First-principles data

## CaIrP (I41md)
r²SCAN results
volume: 19.1 Å³/atom

## Ni<sub>2</sub>S<sub>4</sub>Ti (C2/m, #12)
r²SCAN results
volume: 16.1 Å³/atom

## K2PtAs2 (Cmcm)
r²SCAN results
computed least direct gap: 0.43 eV

## Ac3Cu3Sb4 (I-43d)
r²SCAN results
density: 8.62 g/cm³
energy above competing phases: 23 meV/atom
cohesive energy: 4.15 eV/atom

## Mn<sub>4</sub>O<sub>11</sub>Sr<sub>4</sub> (Amm2, #38)
r²SCAN results
density: 5.26 g/cm³
energy above competing phases: 14 meV/atom
cohesive energy: 5.32 eV/atom

## B<sub>3</sub>C<sub>2</sub>V<sub>4</sub> (Cmcm, #63)
PBE results
net moment: 0.00 μB/atom

## B<sub>2</sub>ReTa<sub>2</sub> (P4/mbm, #127)
PBE results
net moment: 0.00 μB/atom

## CrN<sub>2</sub>Si (I-42d, #122)
r²SCAN+rVV10 results
energy of formation: -0.93 eV/atom

## GdFe2Ni3 (P6/mmm)
r²SCAN results
volume: 14.2 Å³/atom

## KO<sub>6</sub>W<sub>2</sub> (P4/mmm, #123)
r²SCAN results
energy of formation: -2.34 eV/atom

## Tl2CuCoCl6 (Cmc21)
HSE06 results
band gap by HSE06: 1.43 eV

## Cs<sub>2</sub>S<sub>3</sub>Te (Cc, #9)
HSE06 with spin-orbit coupling results
computed band gap: 3.31 eV

## CI<sub>3</sub>Na<sub>3</sub>O<sub>2</sub> (C2/m, #12)
PBE results
energy of formation: -1.29 eV/atom

## V2O4·H2O (Fmm2)
r²SCAN results
largest atomic moment: 0.66 μB
magnetisation: 0.00 T
lead of parallel spins over the best other order: -20 meV per magnetic atom

## ClEuI (Pnma, #62)
r²SCAN+rVV10 results
shear modulus: 19 GPa
Young's modulus: 49 GPa

## Cu<sub>2</sub>FeMnS<sub>4</sub> (I-4, #82)
r²SCAN results
largest atomic moment: 3.67 μB
magnetisation: 0.08 T
size of the spin polarisation at Fermi level: 77 %
lead of parallel spins over the best other order: -94 meV per magnetic atom

## Bi<sub>2</sub>Lu<sub>3</sub>O<sub>8</sub>Zr<sub>3</sub> (P4/mmm, #123)
r²SCAN results
volume: 15.4 Å³/atom

## GaO<sub>7</sub>PS (R3, #146)
r²SCAN0 results
volume: 12.7 Å³/atom

## O<sub>2</sub>Te (Ama2, #40)
diffusion Monte Carlo on cohesion (with LDA's fixed nodes, against r²SCAN+rVV10) results
correction by diffusion Monte Carlo to the cohesive energy: -0.39 eV per atom

## Sc2TeO6 (P42/mnm)
PBE results
net moment: 0.00 μB/atom

## BiClMgO<sub>2</sub> (Amm2, #38)
r²SCAN+rVV10 results
volume: 16.9 Å³/atom

## KNbS2 (P63/mmc)
r²SCAN results
volume: 20.2 Å³/atom
observed: volume 19.65 Å³/atom (diffraction)

## BrH<sub>3</sub>Mg<sub>2</sub>O<sub>3</sub> (R-3m, #166)
PBE results
net moment: 0.00 μB/atom

## NaYNiRuO6 (Pc)
r²SCAN+U results
largest atomic moment: 1.63 μB
magnetisation: 0.00 T
lead of parallel spins over the best other order: -34 meV per magnetic atom